We ran r2SCAN+rVV10 on Np2AcNa3Te6 [C2/m] and found that its depth of the opposite-spin VBM below the overall VBM is 0.96 eV and its opposite-spin conduction band edge above the CBM is 0.35 eV.
We ran r2SCAN on AgEuCeSi3 [Fmmm] and found that its distance between nearest silicon atoms is 2.34 Å, its nearest-neighbour Ag–Si distance is 2.47 Å, its nearest-neighbour Ce–Si distance is 3.15 Å and its nearest-neighbour Eu–Ag distance is 3.24 Å.
When Sr2SiS4 [P21/m] is calculated with r2SCAN, the r2SCAN band gap without spin-orbit coupling is 3.40 eV. In experiments on Sr2SiS4 (P21/m), the optical gap is 4.35 eV (roughly, the onset of absorption, at an unstated temperature, by diffuse reflectance, on a powder).
When W2NbCrLi4O12 [P1] is calculated with r2SCAN+U shifted to the HSE06 gap, the n_∞ is 2.23, the high-frequency dielectric constant is 4.95, the refractive index at a wavelength of 589 nm is 2.31, the long-wavelength birefringence is 0.036, the Δn at 589 nm is 0.045 and the Abbe number V_d is 20.
We ran r2SCAN+U on CrInK2F6 [Pmmn] and found that its avg. spin mag. moment per Cr (own + induced) is 3 Bohr magnetons.
When LaCu8Al4 [I4/mmm] is calculated with r2SCAN, the bulk modulus B_0 is 112 GPa.
We ran r2SCAN on In6Rh4Ca [I-42m] and found that its principal EFG component V_zz at the Ca site is 2.92 ×10²¹ V/m², its η_Q(Ca) is 0.00, its modulus of the calcium nuclear quadrupole coupling e²Qq/h is 2.88 MHz, its highest NQR transition frequency for Ca is 0.618 MHz, its principal EFG component V_zz at the Rh site is 6.61 ×10²¹ V/m² and its η_Q(Rh) is 0.01.
When K4NiF6 [R-3c] is calculated with r2SCAN+U, the ⟨q_Bader⟩(K) is 0.88 e, the ⟨q_Bader⟩(Ni) is 1.44 e and the ⟨q_Bader⟩(F) is -0.83 e.